Simulation summary

When pyrochlore yttrium digermanate is calculated with r²SCAN's bands fitted to HSE06's (with spin-orbit coupling), the electronic band gap used (HSE06 hybrid functional, spin-orbit effects included) is 5.28 eV.
We ran r²SCAN+rVV10 on Ba4SnAs4 (P42/nmc) and found that its G is 19 GPa and its Young's modulus E is 50 GPa.
When YGaS3 (Ama2) is calculated with G0W0 from r²SCAN (with r²SCAN's spin-orbit coupling added), the calculated spin-orbit-corrected G0W0 minimum direct gap is 3.46 eV and the calculated energy difference between the lowest direct and fundamental quasiparticle gaps (G₀W₀ including spin–orbit coupling) is 0.00 eV.
When MgCd2Se3 (Imm2) is calculated with r2SCAN, the D_calc is 4.83 g/cm3, the E_hull (compound itself excluded from the hull) is 3 meV/atom and the E_coh is 2.91 eV atom⁻¹.
We ran harmonic phonons (r²SCAN+U, with PBEsol+U's Born charges) on pyrophanite (manganese metatitanate) (R-3) and found that its r2SCAN+U frequency of the lowest zone-center optical mode (imaginary reported as negative) is 164 cm^-1, its r²SCAN+U mean phonon frequency ⟨ω⟩ is 358.7 cm^-1, its zero-point energy (r2SCAN+U) is 66.7 meV/atom and its maximum phonon frequency (r2SCAN+U) is 735 cm^-1.
When CuAlSeS (I2_12_12_1) is calculated with r²SCAN's bands fitted to HSE06's (with spin-orbit coupling), the electronic band gap used (HSE06 hybrid functional, spin-orbit effects included) is 2.62 eV.
We ran a learned potential, quasi-harmonic to first order, on a structure that the potential relaxed and DFT didn't on Zn2VO4 (Imma) and found that its αc (300 K, MLIP) is 13.2 10⁻⁶/K.
When CaLaCrVO6 (Pc) is calculated with r²SCAN+U, with HSE06's ε∞, the highest optical phonon frequency for q → 0 including the nonanalytic term is 769 cm^-1 and the polar coupling factor 1/ε(∞) − 1/ε(0) is 0.1536.
When Ag4Ga (I4/m) is calculated with r2SCAN, the formation energy per atom is 0.01 eV atom⁻¹.
We ran r²SCAN+rVV10 on the (3 1 1) facet of NiRh2Se4 (C2/m) and found that its vacuum work function is 5.18 eV.
We ran r2SCAN on ordered CuIn0.5Ga0.5O2 (P-3m1) and found that its cell volume per atom is 12.3 Å³/atom.
When NaScTe2 (R-3m) is calculated with HSE06, the calculated Eg^dir is 2.16 eV, the calculated E_gap with SO coupling is 1.12 eV, the D_calc is 4.64 g/cm3 and the E_hull (compound itself excluded from the hull) is -86 meV/atom. As measured, it has a band gap of 1.2 eV (powder, optical absorption).